Simulation summary

SbI4 (No. 74) was studied in vdW-DF, where its calculated band gap equals 0.00 eV. Within PBE, TiMo2Si2C5 (No. 160) (uniaxial [1-100] strain of +4.5%) is found to have a mean lateral strain ε_lat of -1.202 %. Eu2Ru2Al (No. 64) was studied in PBE+U, where its unit-cell parameter a equals 5.183 angstrom, its b equals 11.07 angstrom and its lattice parameter c equals 7.967 angstrom. Within PBE, HfO2 (No. 137) is found to have a frequency of the lowest Γ-point optical mode (negative values denote imaginary frequencies) of 51.86 cm-1. PbHfO3 (P4mm) was studied in PBE+rVV10L, where its mean atomic volume equals 14.3 Å^3/atom. Experimentally, PbHfO3 (Pbam) has a volume of 14.12 Å³/atom (diffraction). InAlSe2 (No. 8) (+2% axial strain along [100] at fixed cross-section) was studied in PBE0@PBE, where its calculated band gap equals 2.22 eV. CsRb3H2Br2 (No. 139) was studied in SevenNet-0 (machine-learned potential), where its elastic modulus C44 equals 23.94 GPa, its Poisson's ratio νH in the Hill approximation equals 0.248, its isotropic aggregate VP equals 3.923 km s⁻¹, its polycrystalline shear wave velocity equals 2.271 km s⁻¹ and its Debye characteristic temperature from elastic data equals 216.6 K. Within PET-OMat-S (machine-learned potential), Co3Au3Sn2 (No. 166) (remark: doubtful: it relaxed to a cell whose proportions differ from the given one's by over 8%) is found to have an elastic modulus C11 of 166.0 GPa, an elastic modulus C12 of 87.29 GPa, an elastic modulus C13 of 85.04 GPa, an elastic modulus C33 of 65.21 GPa and an elastic modulus C44 of 22.13 GPa. Within GFN1-xTB (tight binding), Sn3Si5 (No. 156) is found to have a Hill shear modulus of 19.56 GPa, an E_VRH of 53.40 GPa, an elastic modulus C11 of 94.04 GPa, an elastic modulus C12 of 46.41 GPa, an elastic modulus C13 of 47.55 GPa and an elastic modulus C33 of 130.8 GPa. Sm2YCdZn4 (No. 166) (uniaxial [0001] strain of -1%) was studied in PET-OMat-S (machine-learned potential), where its mean atomic volume equals 22.3 Å^3/atom. Within PET-OMAD-S (machine-learned potential), Cd3SnS4 (No. 221) is found to have an E_f of -0.52 eV per atom. SiO2 (No. 1) was studied in Vashishta (force field), where its mean atomic volume equals 16.9 Å^3/atom. Measurements on SiO2 (P1) find a volume of 14.74 Å³/atom (diffraction). beta-V2O5 (No. 11) was studied in r²SCAN+rVV10, where its frequency of the lowest Γ-point optical mode (negative values denote imaginary frequencies) equals 101.2 cm-1. Fe2PtNi9 (No. 123) (under biaxial strain of +2% in the (001) plane) was studied in EAM (force field), where its mean atomic volume equals 11.2 Å^3/atom. Within PBEsol, RuCo3GeSi3 (No. 146) (under biaxial strain of +0.75% in the (0001) plane) (remark: doubtful) is found to have an ε⊥ (normal to the (0001) plane) of -0.618 %. BaSrTi2O6 (No. 123) was studied in PBE (remark: doubtful), where its hole effective mass mh* harmonically averaged over directions equals 1.173 m₀. Within PBEsol, Ge7Si5 (Cm) (-2.4% biaxial strain in the (001) plane) is found to have an avg. in-plane stress (+ = tension) of -4.213 GPa. Within HSE06@PBE, Pb3SnO4 (No. 6) (under biaxial strain of -1% in the (001) plane) is found to have a calculated minimum direct energy gap of 2.479 eV. A sheet of MoReS2Te2 (+2.4% uniaxial strain along a shortest lattice vector) was studied in PBE (remark: doubtful), where its work function equals 3.64 eV. Within GFN1-xTB (tight binding), NbMo3Se8 (Pmm2) (remark: doubtful: it relaxed to a cell whose proportions differ from the given one's by over 8%) is found to have a mean atomic volume of 19.2 Å^3/atom. AgNbO3 (R-3) was studied in HSE06@PBE, where its calculated band gap equals 4.14 eV. Experimentally, AgNbO3 (Pbcm) has a band gap of 2.8 eV (polycrystal, UV-vis absorption). Within PBEsol, SrLaCuO4 (No. 65) (under biaxial strain of -1.6% in the (001) plane) is found to have a near-Fermi-level density of states (DOS, window half-width ≈ 0.4 eV) of 0.245 states/eV per atom and a strain energy of 5.357 meV per atom. Within PBE, Al2PSb (No. 160) is found to have a unit-cell parameter a of 4.139 angstrom, a lattice parameter c of 20.39 angstrom, a calculated density of 3.403 g/cm^3, an average nearest-neighbour interatomic distance of 2.468 angstrom, a shortest Al–neighbor distance in the first coordination shell of 2.390 angstrom and a largest Al–ligand distance in the first coordination shell of 2.677 angstrom. Pd3Au3Sn2 (No. 25) (under biaxial strain of -1.6% in the (001) plane) was studied in PBEsol, where its mean atomic volume equals 17.0 Å^3/atom.